Calculated properties

Task: estimate the r2SCAN meta-GGA result for CaAsI (space group P21/m).
Answer: atomic volume 30.5 Å^3/atom

Task: estimate the r2SCAN meta-GGA result for Co$_7$Nb$_6$ mu phase.
Answer: atomic volume 13.9 Å^3/atom

Q: What does HSE06 hybrid DFT give for InS (space group Pnnm)?
A: The atomic volume is 25.5 Å^3/atom.
Measurements on it find a volume of 23.29 Å³/atom (diffraction).

Q: What does r2SCAN meta-GGA give for InCdAsS (space group R3m)?
A: The atomic volume is 27.0 Å^3/atom.

Task: estimate the r2SCAN meta-GGA result for Ag18RuN6Se5O18 (space group P3).
Answer: atomic volume 14.9 Å^3/atom

Q: What does r2SCAN meta-GGA give for DyIr₆B₄ (space group Pmmm)?
A: The atomic volume is 14.2 Å^3/atom.

Task: estimate the r2SCAN meta-GGA result for Ni47PtCu16 (space group I4/mmm).
Answer: atomic volume 10.8 Å^3/atom

Task: estimate the r2SCAN+U+rVV10 result for VTi$_4$O$_8$ (space group P1).
Answer: atomic volume 11.3 Å^3/atom